formula & symmetry & case & functional & theoretical energy band gap [eV] & measured \\
\hline
BaSnNb2O8 & C2/m & - & r2SCAN meta-GGA & 4.73 & - \\
CeTiGe & P4/nmm & (100) surface, 8.0 Å film & GAM & 0.00 & bulk CeTiGe (P4/nmm): band gap 0 eV (a metal, no gap) \\
MgHfNiZn & F-43m & (110) surface, 4.4 Å film & HSE06 hybrid DFT & 0.00 & - \\
KIrS$_2$ & - & thin (11-20)-oriented layer, about 11 Å thick (on the ordered crystal's own axes), with Cs for the outermost K & HSE06 hybrid DFT & 1.37 & - \\